DFT results

optB88-vdW gives S in I4/mmm, #139 a cell volume per atom of 22.1 Å³ per atom. In experiments on S (Fddd), the volume is 25.32 Å³/atom (diffraction).
rVV10 gives kawazulite (Bi2Te2Se) (-0.75% uniaxial deformation along [1-100]) a cell volume per atom of 33.9 Å³ per atom.